Simulation summary

PET-MAD-S 1.6 (machine-learned potential) predicts that ZnSnN₂ (zinc tin nitride) (P6̄m2) has an atomic volume of 12.8 Å³ per atom. GGA-PBE predicts that N₁₁Si₆Y₃ (P4bm) (uniaxial strain ∥ [001]: +1%) has a conduction-band effective mass of 0.98 m_0. PET-OMat-S (machine-learned potential) predicts that ordered Zr₀.₅Ti₀.₅Si₂ (F222) (uniaxial strain ∥ [100]: -2.4%) has an atomic volume of 15.3 Å³ per atom. GGA-PBEsol predicts that CrC (chromium monocarbide) (I4/mmm) (with the lattice vectors of CrN) has a mean nearest-neighbour distance of 2.032 Å and a ⟨d_NN⟩ (C site, 6-fold coordination) of 2.038 Å. GGA-PBE predicts that CNiRu (Fdd2) has an a of 9.126 Å, a lattice constant b of 9.267 Å and a cell length c of 6.067 Å. EAM (force field) predicts that AgAuTi₆ (P4/mmm) (P4/mmm ordering, 33% unlike pairs) has an atomic volume of 18.0 Å³ per atom. GGA-PBEsol gives YSc2N3 (P-3m1) (remark: doubtful) an elastic stiffness constant C44 of 145.9 GPa, a Poisson's ratio from the Hill-averaged bulk and shear moduli of 0.200, a longitudinal wave speed c_L in a polycrystal of 8.804 km s⁻¹, a transverse sound velocity v_t of the polycrystalline aggregate of 5.389 km s⁻¹ and a Debye temperature (elastic) of 769.3 K. GGA-PBEsol gives layered hexagonal aluminium nitride (starting from the P63/mmc structure) an enthalpy of formation of -1.43 eV/atom. In experiments on AlN (hexagonal, P63mc), the formation enthalpy is -318.6 kJ/mol. Stillinger-Weber (force field) predicts that 10H-zinc monosulfide (P6₃mc) (uniaxial strain ∥ [0001]: +2.4%) has an atomic volume of 19.9 Å³ per atom. As measured, unstrained ZnS (10-layer polytype, P63mc) has a volume of 19.76 Å³/atom (diffraction). GGA-PBEsol gives O₆RuSr₂Zr (I4/m) (under 1.5 GPa) a DOS near E_F (about ±0.2 eV) of 0.259 states/eV per atom, a spin polarization around the Fermi energy of -91.57 % and a largest atomic spin magnetic moment of 1.386 μB. DFT-LDA gives AgK₅Se₃ (P6̄2m) an atomic volume of 33.5 Å³ per atom. GGA-PBE gives Ba₂S₆TiV (P3̄m1) (remark: doubtful) a DOS near E_F (about ±0.2 eV) of 0.309 states/eV per atom.